{"compound": "tetragonal Mg₂PdAg", "space_group": "P4/mmm", "system": "+1.2% biaxial strain parallel to (110)", "method": "GGA-PBE", "lattice parameter a [Å]": 3.237, "unit cell dimension c [Å]": 6.722, "D_calc [g cm⁻³]": 6.199, "average nearest-neighbor distance [Å]": 2.787, "shortest bond length from Mg to its first coordination sphere [Å]": 2.753, "distance from magnesium to the furthest atom in its first coordination sphere [Å]": 3.590}
{"compound": "orthorhombic ordered Hf₀.₂₅Ti₀.₇₅O₂", "space_group": "Immm", "system": "+1.2% biaxial strain parallel to (001)", "method": "r²SCAN", "lattice parameter a [Å]": 6.127, "b-axis length [Å]": 6.639, "unit cell dimension c [Å]": 6.583, "D_calc [g cm⁻³]": 5.582, "average nearest-neighbor distance [Å]": 1.977, "shortest bond length from Ti to its first coordination sphere [Å]": 1.966}
{"compound": "PbSiCSn", "space_group": "P3m1", "system": "at 1 GPa", "method": "rev-vdW-DF2", "lattice parameter a [Å]": 3.295, "unit cell dimension c [Å]": 17.55, "D_calc [g cm⁻³]": 7.365, "average nearest-neighbor distance [Å]": 2.375, "shortest bond length from Si to its first coordination sphere [Å]": 1.831, "distance from silicon to the furthest atom in its first coordination sphere [Å]": 1.986}
{"compound": "Ni3Ag3Sn2", "space_group": "Amm2", "system": "-2% biaxial strain in the (001) plane", "method": "GGA-PBEsol", "lattice parameter a [Å]": 4.351, "b-axis length [Å]": 5.508, "unit cell dimension c [Å]": 10.13, "D_calc [g cm⁻³]": 10.08, "average nearest-neighbor distance [Å]": 2.653, "shortest bond length from Ni to its first coordination sphere [Å]": 2.591}
{"compound": "cubic ordered CdTe₀.₇₅Se₀.₂₅", "space_group": "P4̄3m", "system": "-0.5% biaxial strain parallel to (111)", "method": "GGA-PBE", "lattice parameter a [Å]": 6.502, "D_calc [g cm⁻³]": 5.505, "average nearest-neighbor distance [Å]": 2.767, "shortest bond length from Se to its first coordination sphere [Å]": 2.719, "distance from selenium to the furthest atom in its first coordination sphere [Å]": 2.723, "strain perpendicular to the (111) plane [%]": 0.399}
{"compound": "2H β-gallium selenide", "method": "PBE+D3(BJ)", "lattice parameter a [Å]": 3.778, "unit cell dimension c [Å]": 15.96, "D_calc [g cm⁻³]": 5.008, "average nearest-neighbor distance [Å]": 2.467, "shortest bond length from Ga to its first coordination sphere [Å]": 2.451, "distance from gallium to the furthest atom in its first coordination sphere [Å]": 2.482, "observed": "a = 3.755 Å (β (GaS type), β assignment uncertain), density 5.03 g/cm³ (hexagonal)"}
{"compound": "ZrSiTe", "space_group": "P4/nmm", "method": "PBE+D3(BJ)", "lattice parameter a [Å]": 3.715, "unit cell dimension c [Å]": 8.916, "D_calc [g cm⁻³]": 6.664, "average nearest-neighbor distance [Å]": 2.774, "shortest bond length from Zr to its first coordination sphere [Å]": 2.799, "distance from zirconium to the furthest atom in its first coordination sphere [Å]": 2.896, "observed": "a = 3.69, c = 9.56 Å (PbFCl type, X-ray diffraction), density 6.309 g/cm³ (tetragonal, X-ray density from lattice parameters)"}
{"compound": "tetragonal GeBiSbSe₄", "space_group": "I4̄m2", "system": "at 4 GPa", "method": "GGA-PBEsol", "lattice parameter a [Å]": 5.607, "unit cell dimension c [Å]": 10.91, "D_calc [g cm⁻³]": 6.967, "average nearest-neighbor distance [Å]": 2.746, "shortest bond length from Ge to its first coordination sphere [Å]": 2.672, "distance from germanium to the furthest atom in its first coordination sphere [Å]": 2.809}
{"compound": "TaWSe4", "space_group": "P-3m1", "method": "r²SCAN+D3(BJ)", "lattice parameter a [Å]": 3.376, "unit cell dimension c [Å]": 25.97, "D_calc [g cm⁻³]": 8.819, "average nearest-neighbor distance [Å]": 2.561, "shortest bond length from W to its first coordination sphere [Å]": 2.546, "distance from tungsten to the furthest atom in its first coordination sphere [Å]": 2.546, "observed": "W0.50Ta0.50Se2 (alloy, CdCl2 type, R-3m): density 8.999 g/cm³ (powder, X-ray density)"}
{"compound": "AgPb4O4Cl", "space_group": "P4/n", "system": "-2.25% biaxial strain in the (001) plane", "method": "rev-vdW-DF2", "lattice parameter a [Å]": 8.067, "unit cell dimension c [Å]": 6.368, "D_calc [g cm⁻³]": 8.303, "average nearest-neighbor distance [Å]": 2.288, "shortest bond length from Pb to its first coordination sphere [Å]": 2.231, "distance from lead to the furthest atom in its first coordination sphere [Å]": 2.291, "observed": "unstrained AgPb4O4Cl (P4/n): a = 8.197, c = 6.257 Å (diffraction)"}
{"compound": "Re3B", "space_group": "Cmcm", "system": "at 10 GPa", "method": "r²SCAN", "lattice parameter a [Å]": 2.875, "b-axis length [Å]": 9.282, "unit cell dimension c [Å]": 7.227, "D_calc [g cm⁻³]": 19.61, "average nearest-neighbor distance [Å]": 2.213, "shortest bond length from Re to its first coordination sphere [Å]": 2.199, "observed": "Re3B (Cmcm): a = 2.89, b = 9.313, c = 7.258 Å (diffraction, on the paper's own axes); Re3B (Cmcm) at ambient pressure: density 19.355 g/cm³ (X-ray)"}
{"compound": "monoclinic CoAu₂AgSn₄", "space_group": "P2/m", "method": "GGA-PBEsol", "lattice parameter a [Å]": 5.425, "b-axis length [Å]": 4.150, "unit cell dimension c [Å]": 7.335, "D_calc [g cm⁻³]": 10.42, "average nearest-neighbor distance [Å]": 2.652, "β (conventional cell) [°]": 91.63}
{"compound": "monoclinic Hf₆CoNi₃Si₆", "space_group": "Cm", "system": "-0.75% biaxial strain parallel to (001)", "method": "GGA-PBEsol", "lattice parameter a [Å]": 9.708, "b-axis length [Å]": 3.773, "unit cell dimension c [Å]": 12.83, "D_calc [g cm⁻³]": 10.42, "average nearest-neighbor distance [Å]": 2.421, "shortest bond length from Si to its first coordination sphere [Å]": 2.232}
{"compound": "rhombohedral ordered Ta₀.₂Nb₀.₈N", "space_group": "R3̄m", "system": "at 3 GPa", "method": "GGA-PBE", "lattice parameter a [Å]": 3.122, "unit cell dimension c [Å]": 38.01, "D_calc [g cm⁻³]": 9.671, "average nearest-neighbor distance [Å]": 2.194, "shortest bond length from Ta to its first coordination sphere [Å]": 2.181, "distance from tantalum to the furthest atom in its first coordination sphere [Å]": 2.181}
{"compound": "2H-PbI2", "space_group": "P-3m1", "method": "PBE+D3(BJ)", "lattice parameter a [Å]": 4.559, "unit cell dimension c [Å]": 6.973, "D_calc [g cm⁻³]": 6.100, "average nearest-neighbor distance [Å]": 3.240, "shortest bond length from Pb to its first coordination sphere [Å]": 3.240, "distance from lead to the furthest atom in its first coordination sphere [Å]": 3.240, "observed": "a = 4.557, c = 6.979 Å (2H), density 6.2 g/cm³ (300 K)"}
{"compound": "orthorhombic Hf₂WN₃", "space_group": "Immm", "system": "at 12 GPa", "method": "r²SCAN", "lattice parameter a [Å]": 3.088, "b-axis length [Å]": 4.403, "unit cell dimension c [Å]": 9.413, "D_calc [g cm⁻³]": 15.12, "average nearest-neighbor distance [Å]": 2.177, "average W-site bond length (6 nearest neighbors) [Å]": 2.229}